GGA-PBE predicts that B1 KF has a computed energy gap of 5.94 eV. Measurements on it find a band gap of 10.9 eV.

GW (G0W0@PBE) gives cubic CdSe (F-43m) (at 1 GPa) a computed energy gap of 1.33 eV. In the lab, CdSe (zincblende, F-43m) at ambient pressure shows a band gap of 1.7 eV (300 K).

DFT-LDA gives alpha-GeTe (R3m) (+1% biaxial strain in the (0001) plane) a computed energy gap of 0.56 eV. When unstrained GeTe (distorted rock salt, R3m) is measured, the band gap is 0.6 eV.

GW (G0W0@PBE) gives BN (F-43m) (at 20 GPa) a computed energy gap of 6.14 eV. As measured, BN (zincblende, F-43m) at ambient pressure has a band gap of 6.3 eV (single crystal, indirect, band edge emission).

r2SCAN meta-GGA gives oldhamite (CaS) (at 3 GPa) a computed energy gap of 2.69 eV. As measured, CaS (Fm-3m) at ambient pressure has a band gap of 4.4 eV (indirect).

DFT-LDA gives γ-TiCu (P4/nmm) (+1% biaxial strain in the (001) plane) a computed energy gap of 0.00 eV.

r2SCAN meta-GGA predicts that ScAuGa (P63mc) has a computed energy gap of 0.00 eV.

HSE06@PBE gives zinc-blende AlAs (F-43m) a computed energy gap of 2.10 eV. As measured, it has a band gap of 2.16 eV (cubic, indirect).